Computed values

Formula; Space group; Case; Functional; Result; measured
VF4; I4/mmm; -; r²SCAN+U+rVV10; calculated E_g^dir 1.96 eV; -
trigonal Mg2ZrBr6; P3m1, trigonal; -; hybrid DFT (HSE06); calculated E_g^dir 1.78 eV; -
monoclinic KSiBO4; C2, monoclinic; -; hybrid DFT (HSE06); calculated E_g^dir 6.98 eV; -
orthorhombic Rb2MgO2; Ibam, orthorhombic; -; hybrid DFT (HSE06); calculated E_g^dir 4.53 eV; -
tetragonal BaS3 (barium trisulfide); P-421m, tetragonal; -; r²SCAN+rVV10; calculated E_g^dir 1.76 eV; BaS3 (P-421m): optical gap = 2.6 eV (give or take 0.1, at room temperature, from a Tauc plot of transmittance, on a polycrystalline film)
orthorhombic KCrBr3; Pnma, orthorhombic; -; hybrid DFT (HSE06); "calculated E_g^dir 2.43 eV; calculated density 3.63 g/cm^3"; -
CaAl2Se4; I422; -; HSEsol; "calculated E_g^dir 3.82 eV; calculated density 3.98 g/cm^3; E_compound − E_competing phases 28 meV atom⁻¹"; -
orthorhombic AlHTe; Pmn21, orthorhombic; -; hybrid DFT (HSE06); "calculated E_g^dir 3.29 eV; calculated density 3.46 g/cm^3; E_compound − E_competing phases 32 meV atom⁻¹"; -
tetragonal KTlH4; I41/a, tetragonal; -; hybrid DFT (HSE06); calculated E_g^dir 4.36 eV; -
tetragonal Na2PdS6; I4/m, tetragonal; -; hybrid DFT (HSE06); calculated E_g^dir 2.25 eV; -
tetragonal Cs3(N3)Se; P-421m, tetragonal; -; hybrid DFT (HSE06); calculated E_g^dir 2.66 eV; -
trigonal Ga6Al2S9; P3m1, trigonal; -; hybrid DFT (HSE06); calculated E_g^dir 2.32 eV; -
rhombohedral AgTaO3 (silver tantalate); R-3c, rhombohedral; -; hybrid DFT (HSE06); calculated E_g^dir 3.54 eV; -
monoclinic Mg2AlSi2N5; Cc, monoclinic; ISPIN = 1; DFT (r2SCAN); calculated E_g^dir 4.76 eV; -
Mg(O2)2; P42212; -; DFT (r2SCAN); calculated E_g^dir 0.46 eV; -
rhombohedral Tl2Pb(SeO4)2; R-3m, rhombohedral; -; DFT (r2SCAN); calculated E_g^dir 4.27 eV; -
Ba3MgNb2O9; P-3m1; -; hybrid DFT (HSE06); calculated E_g^dir 4.48 eV; -
pyrite-type manganese ditelluride; Pa-3, cubic; -; hybrid DFT (HSE06); calculated E_g^dir 0.79 eV; -
Ge2SeS3; P2221; -; hybrid DFT (HSE06); calculated E_g^dir 3.17 eV; -
monoclinic BiSbPoS2; P21/c, monoclinic; -; hybrid DFT (HSE06); calculated E_g^dir 1.50 eV; -
Cs3OI; P63/mmc; -; r²SCAN+rVV10; calculated E_g^dir 2.22 eV; -
tetragonal BaMg2Ga2N4; P4/m, tetragonal; -; hybrid DFT (HSE06); calculated E_g^dir 2.86 eV; -
rhombohedral Cs2AgH; R-3m, rhombohedral; -; hybrid DFT (HSE06); calculated E_g^dir 1.51 eV; -
orthorhombic BeClF; Pna21, orthorhombic; -; r²SCANh; "calculated E_g^dir 7.66 eV; calculated density 1.93 g/cm^3"; -
monoclinic SrV2O6 (strontium metavanadate); C2/m, monoclinic; -; hybrid DFT (HSE06); calculated E_g^dir 4.19 eV; -
monoclinic AgCoF5; C2/c, monoclinic; -; PBE+U; calculated E_g^dir 0.60 eV; -
tetragonal Rb2LiLaBi2; P-4m2, tetragonal; -; hybrid DFT (HSE06); calculated E_g^dir 1.43 eV; -
cubic Cs2CeI6; Fm-3m, cubic; -; hybrid DFT (HSE06); calculated E_g^dir 1.84 eV; -
rhombohedral Tl2HgSb2Te5; R3m, rhombohedral; -; hybrid DFT (HSE06); calculated E_g^dir 0.46 eV; -
ZnBeGe2N4; P-42m; -; hybrid DFT (HSE06); calculated E_g^dir 3.57 eV; -
Na5SbO5; C2/m; -; hybrid DFT (HSE06); calculated E_g^dir 3.63 eV; -
tetragonal ScNpF8; P422, tetragonal; -; DFT (r2SCAN); calculated E_g^dir 0.87 eV; -